Simulation summary

Task: estimate the DFT-HSE06 result for Sn₅Si₂C (Cmm2).
Answer: density of states within about 0.2 eV of the Fermi level 0.308 states/eV per atom

Q: What does DFT-PBEsol give for Cu₂PS₄ (I-42m)?
A: The density of states within about 0.2 eV of the Fermi level is 0.856 states/eV per atom, the shear modulus (Hill average) is 16.43 GPa, the Young's modulus (Hill average) is 44.14 GPa, the elastic constant C11 is 55.95 GPa, the elastic constant C12 is 33.44 GPa and the elastic constant C13 is 49.39 GPa.

Task: estimate the SG4 result for CdRh₂In (Fm-3m).
Answer: density of states within about 0.2 eV of the Fermi level 0.360 states/eV per atom and mean Fermi velocity 6.007 10⁵ m/s

Task: estimate the DFT-PBEsol result for CsMnSe₂ (I-4m2).
Answer: density of states within about 0.2 eV of the Fermi level 0.520 states/eV per atom, mean Fermi velocity 2.928 10⁵ m/s, spin polarisation near the Fermi level 99.92 % and largest spin moment on one atom 3.632 μB

Task: estimate the DFT (LDA) result for NbCu₂ (I4/mmm) (lattice parameters set to NbNi₂ values).
Answer: density of states within about 0.2 eV of the Fermi level 0.639 states/eV per atom and mean Fermi velocity 3.829 10⁵ m/s

Q: What does DFT-PBEsol give for Mo₂Ru (I4/mmm)?
A: The density of states within about 0.2 eV of the Fermi level is 1.246 states/eV per atom, the mean Fermi velocity is 4.064 10⁵ m/s, the Drude plasma energy (mean over directions) is 7.437 eV, the Drude plasma energy (in the basal plane) is 7.720 eV, the Drude plasma energy (along c) is 6.834 eV and the resistivity times mean free path, ρλ (mean over directions) is 4.891 10⁻¹⁶ Ω m².

Task: estimate the MS0 result for AgCu2AsTe4 (I-42m) (-0.8% biaxial strain in the (001) plane).
Answer: density of states within about 0.2 eV of the Fermi level 0.230 states/eV per atom

Q: What does BLYP give for Y₃CuSi₂Al₃ (P-62m) (lattice parameters set to Y₃CuGa₂Al₃ values)?
A: The density of states within about 0.2 eV of the Fermi level is 0.506 states/eV per atom.

In the lab, Ni0.5Pt0.5 (alloy, Fm-3m) shows an ordered moment of 0.28 μB (for Ni, magnetic diffuse neutron scattering).
Q: What does DFT-PBEsol give for NiPt (R-3m)?
A: The density of states within about 0.2 eV of the Fermi level is 1.477 states/eV per atom, the mean Fermi velocity is 3.334 10⁵ m/s, the spin polarisation near the Fermi level is -63.34 % and the largest spin moment on one atom is 0.766 μB.

Q: What does r2SCAN+SOC give for MgAg4Zn2Ga (P4/mmm) (on the lattice of MgPd4Zn2Ga)?
A: The density of states within about 0.2 eV of the Fermi level is 0.220 states/eV per atom.

Task: estimate the SCAN result for RuN₂ (Pnnm).
Answer: density of states within about 0.2 eV of the Fermi level 0.343 states/eV per atom

Q: What does HISS give for Cd₅Se₄Te (R-3m)?
A: The density of states within about 0.2 eV of the Fermi level is 0.071 states/eV per atom.

Q: What does DFT-PBEsol give for MnFeIr₂ (I-4m2) (remark: doubtful)?
A: The density of states within about 0.2 eV of the Fermi level is 1.121 states/eV per atom, the mean Fermi velocity is 3.063 10⁵ m/s, the spin polarisation near the Fermi level is 18.21 %, the shear modulus (Hill average) is 176.1 GPa, the Young's modulus (Hill average) is 436.0 GPa and the elastic constant C11 is 456.5 GPa.

Q: What does DFT-HSE06 give for HfZrIn (I4mm)?
A: The density of states within about 0.2 eV of the Fermi level is 0.808 states/eV per atom and the mean Fermi velocity is 3.909 10⁵ m/s.

Task: estimate the DFT-HSE06 result for Mo2Ru4IrAl (R-3m).
Answer: density of states within about 0.2 eV of the Fermi level 0.140 states/eV per atom

Task: estimate the DFT-r2SCAN result for TiAg₅ (P4/mmm) (remark: doubtful: a missing or small moment may come from starting with too little spin, or none).
Answer: density of states within about 0.2 eV of the Fermi level 0.656 states/eV per atom